DFT results

rev-vdW-DF2 run on body-centered cubic Nb (111), 6.6 Å thick layer finished: WF = 3.79 eV [expt.: work function 4.36 eV (bcc, single crystal, (111) face)]
PBE+SOC run on PtPdGeSi (100) (Pmn21), 5.4 Å thick layer finished: WF = 4.62 eV
PBE+D3(BJ) run on Td-TaIrTe4, two-dimensional structure, 2-layer finished: WF = 4.32 eV
GGA-PBEsol run on NiAs2 (nickel arsenide), (111)-oriented slab, approximately 10 Å thick, with P on the outermost As sites finished: WF = 5.06 eV
GGA-PBE run on orthorhombic LiMgN (001), 5.0 Å thick layer finished: WF = 2.69 eV
GGA-PBEsol run on Ti-Ga compound TiGa3, (100)-oriented slab, approximately 8 Å thick, with Ge on the outermost Ga sites finished: WF = 4.31 eV
r²SCAN+rVV10 run on C54 TiGe2 (Fddd), (010) surface, 6.4 Å film finished: WF = 4.71 eV
PBE+D3(BJ) run on HfTiS2Se2 (P2/m), two-dimensional structure, 2-layer finished: WF = 5.48 eV
PBE+rVV10L run on 1T-Nb2CS2, two-dimensional structure, 3-layer finished: WF = 5.54 eV
GGA-PBE run on rock-salt InN (001), 13.9 Å thick layer finished: WF = 4.14 eV
r²SCAN+rVV10 run on Ti-Nb-Mo compound TiNbMo2 (Imm2), (010) surface, 8.8 Å thick layer finished: WF = 4.59 eV
r²SCAN run on PdTa2Se5 (palladium tantalum selenide), two-dimensional structure finished: WF = 5.16 eV
r²SCAN run on Ni-Cu-Al compound NiCuAl2 (P4/mmm), (110) surface, 4.1 Å thick layer finished: WF = 4.74 eV
GGA-PBE run on Ge3Si2C3 (11-20) (P3m1), 6.6 Å thick layer finished: WF = 4.39 eV
GGA-PBEsol run on Mg-Cu compound Mg2Cu (Fddd), (010) surface, 8.9 Å thick layer finished: WF = 3.76 eV
GGA-PBE run on PdSe2 (palladium selenide) (Pa-3), (100) surface, 6.2 Å thick layer finished: WF = 5.01 eV [expt.: PdSe2 (puckered pentagonal layered, Pbca): work function 4.88 eV (film, 20 layers, Kelvin probe force microscopy)]